Calculated properties

With PBE+D3(BJ), we obtain for a neutral W vacancy in WSSe (P-3m1) (24-atom cell, from the pure elements) an E_form of 5.3 eV.

With GGA-PBEsol, we obtain for Cu4OS (P-43m, cubic) (remark: without LO-TO splitting) a highest Γ-point phonon frequency of 612 cm^-1.

As measured, HfC (Fm-3m) has a = 4.64 Å (powder, X-ray diffraction) and a density of 12.65 g/cm³ (ceramic). Calculations on rocksalt HfC (Fm-3m, cubic) with GGA-PBE yield a length of lattice vector a of 4.647 Å, a density ρ of 12.61 g/cm³, a mean nearest-neighbor separation of 2.323 Å and a mean C–neighbor distance (6 nearest neighbors) of 2.323 Å.

With r2SCAN+D3(BJ)-ATM, we obtain for a neutral Ga vacancy defect (Vac(Ga)) in delafossite CuGaO2 (28-atom cell, from the pure elements) an E_form of 6.4 eV.